Computed values

Compound; Space group; Case; Theory; V/N [Å³/atom]; measured
orthorhombic AgPSe; Pnma, No. 62; -; PET-MAD-S 1.6 (machine-learned potential); 22.9; -
tetragonal Zr₂TaVN₂; P4mm, No. 99; -; GGA-PBEsol; 13.3; -
rhombohedral Cs₂KCu₃AsP; R3m, No. 160; -; GGA-PBEsol; 27.5; -
orthorhombic In₂Al₂PNSb₂; Pmm2, No. 25; 1:1 superlattice; PET-OMat-S (machine-learned potential); 24.4; -
trigonal Rb₂Pb₂AsBi; P3m1, No. 156; -; PET-MAD-S 1.6 (machine-learned potential); 38.9; -
chalcopyrite CuGaSe₂; -; -; GGA-PBEsol; 21.5; volume 21.76 Å³/atom (293 K, diffraction)
monoclinic InSeS; C2/m, No. 12; -; PET-MAD-S 1.6 (machine-learned potential); 23.8; -
tetragonal V₂Pd; P4/nmm, No. 129; -; GGA-PBEsol; 13.5; -